[HSE06+D3] cristobalite-type BO4P: calculated band gap = 9.63 eV
[G₀W₀@r²SCAN] calciotantite (CaO11Ta4), with r2SCAN cell and atomic positions: calculated least direct gap = 5.57 eV; vs experimental value: band gap 4.5 eV (optical transmission)